{"formula": "O6Sr2TaTl", "sg": "Fm-3m, no. 225", "xc": "LAK", "enthalpy of formation [eV atom⁻¹]": -2.7}
{"formula": "KO2RbTl2", "sg": "Cm, no. 8", "xc": "MACE-MPA-0 (machine-learned potential)", "lowest q = 0 optical phonon frequency ν_opt (minus sign if imaginary) [cm^-1]": 40.70}
{"formula": "HfPbSe3Te", "sg": "P3m1, no. 156", "xc": "rVV10", "remark": "without LO-TO splitting", "highest Γ-point phonon frequency [cm^-1]": 181}
{"formula": "O2Si", "sg": "C2, no. 5", "case": "under uniaxial strain of +1.5% in the [100] direction", "experiment": "unstrained O2Si (P42/mnm): optical gap 8.75 eV (single crystal, 290 K, optical absorption threshold)", "xc": "r2SCAN", "calculated lowest direct bandgap [eV]": 6.493}
{"formula": "MgRuSc2", "sg": "P4/mmm, no. 123", "xc": "r2SCAN", "near-Fermi-level density of states (DOS, window half-width ≈ 0.2 eV) [states/eV per atom]": 0.463, "average band velocity magnitude at EF [10⁵ m/s]": 3.934}
{"formula": "AgCdNaO4Pb", "sg": "I-4, no. 82", "xc": "LDA", "volume [A^3/atom]": 16}
{"formula": "AgLiO4Rb2Th", "sg": "Cm, no. 8", "xc": "PBEsol0+SOC", "remark": "without LO-TO splitting", "highest Γ-point phonon frequency [cm^-1]": 632}
{"formula": "AsBi2SSe", "sg": "C2/m, no. 12", "xc": "PBEsol0", "calculated electronic band gap [eV]": 1.2}
{"formula": "CdP2Si", "sg": "I-42d, no. 122", "case": "biaxially strained by +1% in the (100) plane", "xc": "PBEsol", "static k value": 13}
{"formula": "Al3TaTi2", "sg": "Cmmm, no. 65", "xc": "r2SCAN", "volume [A^3/atom]": 16}
{"formula": "TaTi2N3", "sg": "P63mc", "case": "on the lattice of TaW2N3", "xc": "r2SCAN", "total magnetic moment per atom [μ_B/atom]": 0.2}
{"formula": "zinc-blende BeSe", "sg": "F-43m", "case": "+1.6% biaxial strain in the (110) plane, other dimensions held", "experiment": "unstrained BeSe (zincblende, F-43m): smallest direct gap 5.5 eV (direct gap at zone centre)", "xc": "TASK", "calculated lowest direct bandgap [eV]": 5.897}
{"formula": "F6Ge2Ni", "sg": "P-3, no. 147", "xc": "rVV10", "calculated electronic band gap [eV]": 1.5}
{"formula": "Ag2Al2SSe3", "sg": "C2, no. 5", "xc": "HSE06", "largest normal-mode wavenumber at the simulation cell's Brillouin-zone center [cm^-1]": 419.2, "mixing energy relative to AgAlSe2 and AgAlS2 in the I-42d structure [meV per atom]": 3.412}
{"formula": "Rb2Li2PbO4", "sg": "C2/m", "xc": "DD-RSH-CAM", "calculated lowest direct bandgap [eV]": 4.533}
{"formula": "CoNi5", "sg": "Cmmm, no. 65", "xc": "r2SCAN", "volume [A^3/atom]": 11}